Computed values

Formula; Space group; System; experimental value; Functional; Remark; Result
Mg5ZnAl4N8; P1; -; -; DFT-r2SCAN; doubtful: the cell and its end members may not have kept one structure; ΔH_mix relative to Mg3Al2N4 (C2/c) and Zn3Al2N4 (C2/c) 12.09 meV per atom
InGa2Sb3; Cm; -; -; DFT-PBE; -; "lattice constant a 7.789 angstrom; b lattice parameter 13.47 angstrom; length of lattice vector c 4.484 angstrom; ρ_calc 5.346 g/cm3; avg. NN distance r_NN 2.718 angstrom; mean separation ⟨d⟩ between indium and its 4 closest neighbors 2.853 angstrom"
Ni2SiGe; Pmc21; (010) surface, 11.3 Å film; -; rev-vdW-DF2; -; D(E) averaged from about 0.2 eV below to about 0.2 eV above E_F 0.484 states/eV per atom
tetragonal BaAl2Te4; I422; -; -; rev-vdW-DF2; -; theoretical minimum vertical band gap 1.615 eV
(010)-oriented monoclinic CdHg2Zn3Se6 surface; Cm; 6.3 Å thick layer; -; HSE06@PBE; -; theoretical minimum vertical band gap 2.061 eV
rhombohedral HgZnO2; R3m; N(O) (4-fold site), dopant: N, 12.5%; -; DFT-PBEsol; -; "lattice constant a 3.310 angstrom; length of lattice vector c 17.76 angstrom; mean distance between the dopant and its 4 nearest neighbours 2.001 angstrom; volumetric strain based on volume per atom -0.830 %"
zinc-blende GaN; F-43m; (110) surface, 6.4 Å film; GaN (P63mc): electron affinity 4.1 eV; DFT-r2SCAN; -; E_vac − E_CBM 3.97 eV
(110)-oriented chalcopyrite zinc tin antimonide surface; -; 4.5 Å thick layer; bulk ZnSnSb2 (I-42d): band gap 0.4 eV; DFT-r2SCAN; -; theoretical minimum vertical band gap 0.998 eV
(110)-oriented antifluorite sodium sulfide surface; -; 11.6 Å thick layer; -; HSE06@PBE; -; theoretical E_g 3.08 eV
(001)-oriented orthorhombic WMo2Si6 surface; C222; 6.6 Å thick layer; -; rSCAN; doubtful: it includes the strain energy of another functional's geometry; surface energy γ 2.05 J/m^2
cubic HfMo2; Fd-3m; V(Mo)^×, 24-atom simulation cell; -; DFT-PBE; -; D(E) averaged from about 0.4 eV below to about 0.4 eV above E_F 0.765 states/eV per atom
trigonal ZrTi2N3; P-3m1; -; -; DFT-r2SCAN; -; atomic volume 10.4 Å^3/atom
trigonal Sr3ZrNb2O9; P-3m1; -; -; SevenNet-l3i5 (machine-learned potential); -; elastic-constant Debye temperature T_D 478.8 K
(001)-oriented tetragonal Ti3CN2 surface; I4/mmm; 6.4 Å thick layer; -; RPBE; -; electron work function 2.68 eV
Sn2GeSi5; Cmm2; neutral Ge-on-Sn antisite, 32-atom cell, from the pure elements; -; SCAN; doubtful: it includes the strain energy of another functional's geometry; E_f -0.34 eV
tetragonal SnPbO2; P4mm; -; -; PBE+D3(BJ); -; atomic volume 18.7 Å^3/atom